Calculated properties

- Sr2RhHfO6 (C2/m): r2SCAN volume 13 Å³/atom
- Sr4Al6MoO16 (I-4m2): TASK calculated excess of the least direct gap over the band gap in TASK 0.00 eV
- Mg2Hg (Pnma), (101) surface: r2SCAN+rVV10 work function 3.8 eV
- SrV3O8 (C2/c): r2SCAN+U (remark: the magnetic order is undecided) largest atomic moment 0.77 μB, magnetisation 0.07 T, lead of parallel spins over the best other order 0.0 meV per magnetic atom
- ordered Ag2Te0.5S2.5 (P-1): r2SCAN+rVV10 density 5.53 g/cm³, energy above competing phases 60 meV/atom, cohesive energy 3.09 eV/atom
- Th2Cu2Sn (P4/mbm), spin-orbit: if heavy: the Boltzmann equation for a metal (r2SCAN, scaled by Ziman's formula, with PBEsol's spin-orbit correction) phonon-limited resistivity at 77 K by Ziman's formula in r2SCAN, with any correction for spin-orbit coupling 11.22 μΩ cm
- ordered Cd0.5Zn0.5Te (P-4m2), temperature: 300: HSE06 lattice thermal conductivity along c at 300 K by the Boltzmann equation in HSE06 5.88 W/(m K) [observed: Cd0.5Zn0.5Te (alloy, F-43m): thermal conductivity 2.473 W/(m K) (295 K, photopyroelectric diffusivity and effusivity)]
- AsTeSe2 (P1): a calculation of effective masses (r2SCAN on HSE06's structure, without spin-orbit coupling) holes' distance to the next band at their edge 0.35 eV
- La2Cu2Sn (Cmmm): r2SCAN calculated band gap 0.0 eV
- Dy5Ru2Te2 (Cmce): r2SCAN free path beyond which half of the heat is carried at 300 K by the Boltzmann equation in r2SCAN 3.7 nm, share of the heat-carrying phonons' scattering that is by four-phonon collisions in r2SCAN at 300 K 5.8 %
- ordered ZnSe0.25S0.75 (R3m): DD-r2SCANH with spin-orbit coupling calculated band gap 3.2 eV
- CuPt2Se4 (P2/m): r2SCAN+rVV10 free path beyond which half of the heat is carried at 300 K by the Boltzmann equation in r2SCAN 143.4 nm, share of the heat-carrying phonons' scattering that is by four-phonon collisions at 300 K by the Boltzmann equation in r2SCAN 7.1 %
- Sr3GeO5 (P4/ncc), (100) facet: r2SCAN surface energy 1.0 J/m2
- InSbTe3 (P2_1/m): r2SCAN+rVV10 shear modulus 15 GPa, Young's modulus 39 GPa
- Ag2MgSiTe4 (I-42m): r2SCAN formation energy -0.3 eV/atom
- RbLuBeF6 (P2_1/m): HSE06 electronic permittivity 2.10, lowest optical vibration at Γ 69 cm⁻¹, highest vibration at Γ, with the longitudinal shift 919 cm⁻¹
- ordered Hf0.5Zr0.5O2 (P-4m2): Boltzmann equation in r2SCAN share of the lattice thermal conductivity that is tunnelling between modes at 300 K by the Boltzmann equation in r2SCAN 15.78 %, ratio of the best direction's lattice thermal conductivity to the worst's at 300 K by the Boltzmann equation in r2SCAN 1.31, lattice thermal conductivity in its worst direction at 300 K by the Boltzmann equation in r2SCAN 2.99 W/(m K), mean width of the phonons, as a share of their frequency, at 300 K by the Boltzmann equation in r2SCAN 7.04 %, mean lattice thermal conductivity in r2SCAN at 300 K 3.61 W/(m K)
- Pr2CdO2 (I4/mmm): r2SCAN volume 22 Å³/atom
- Rh2Pt7 (P-31m): r2SCAN+rVV10 shear modulus 95 GPa, Young's modulus 253 GPa
- Y4SnN3 (P63/mmc): r2SCAN density 6.07 g/cm³, energy above competing phases 36 meV/atom, cohesive energy 5.91 eV/atom, states at Fermi level 0.16 per eV per atom
- ordered CaTe0.25Se0.75 (R3m): Boltzmann equation in r2SCAN+rVV10 share of the lattice thermal conductivity that is tunnelling between modes at 300 K by the Boltzmann equation in r2SCAN 4.00 %, ratio of the best direction's lattice thermal conductivity to the worst's at 300 K by the Boltzmann equation in r2SCAN 2.33, lattice thermal conductivity in r2SCAN with dispersion forces at 300 K in the worst direction 1.26 W/(m K), mean width of the phonons, as a share of their frequency, at 300 K by the Boltzmann equation in r2SCAN 2.02 %, mean lattice thermal conductivity at 300 K by the Boltzmann equation in r2SCAN 2.39 W/(m K)
- SrCuTeF (P4/nmm): r2SCAN+rVV10 density 6.09 g/cm³, energy above competing phases 3 meV/atom, cohesive energy 4.50 eV/atom
- Na2SiOS2 (Cmc2_1): the Bethe-Salpeter equation for an X-ray absorption spectrum (on r2SCAN's bands) cross-section at the first peak of the S K edge by the Bethe-Salpeter equation 0.20 Mb
- GaIrO4 (I4_1md): r2SCAN volume 10 Å³/atom
- antiperovskite Ca3AuN: r2SCAN density 4.96 g/cm³, energy above competing phases 34 meV/atom, cohesive energy 3.74 eV/atom, states at Fermi level 0.49 per eV per atom
- ordered Zr0.5Ti0.5N (R-3m): r2SCAN+DMFT at 600 K with no U on the anions, paramagnetic energy of the lowest plasmon by DMFT, for the best-conducting or the mean polarisation 2.93 eV
- Ca4Ta2O9 (P2_1/c): HSE06 (remark: without LO-TO splitting) highest zone-center phonon 826 cm-1
- K3TbF6 (P2_1/c), (111) facet: r2SCAN surface energy 0.4 J/m2
- In2Ga4O9 (P-3c1): AMSET without the carriers' screening of phonons (r2SCAN's bands fitted to HSE06's, with spin-orbit coupling) share of polar phonons in the pure crystal's scattering of electrons at 900 K 98 %, ratio of the best axis's peak power factor with electrons at 900 K by AMSET to the worst axis's at that doping 1.2, peak power factor with electrons at 900 K by AMSET along the best axis 3.1 μW/(cm K²), conductivity with 10¹⁹ electrons per cm³ at 900 K by AMSET 34 S/cm, mobility with 10¹⁹ electrons per cm³ at 900 K by AMSET 21 cm²/(V s)
- Li2SnSiS4 (I-42m): DD-r2SCANH with spin-orbit coupling excess of the least direct gap over the band gap by DD-r2SCANH 0.03 eV
- Ba4Ce2In2O11 (Pm), (010) facet: r2SCAN surface energy 0.8 J/m2
- Y6CN2 (C2/m), (40-1) facet: r2SCAN surface energy 1.2 J/m2